First-principles data

According to HSE06, monoclinic PbTlNaO2 (P2_1/m) has a theoretical energy band gap of 2.0 eV.

At the r2SCAN level, tetragonal AgI (silver iodide) (P4_2/mmc) shows a cell volume per atom of 36 Å^3/atom. In the lab, AgI (P6mm) shows a volume of 34.45 Å³/atom (diffraction).

According to r2SCAN, LaMnSiN3 (Cm) has a formation energy from the elements of -1.2 eV/atom.

At the HSE06 level, hexagonal Al2AsTe (P6_3/mmc) shows a theoretical direct band gap of 2.39 eV.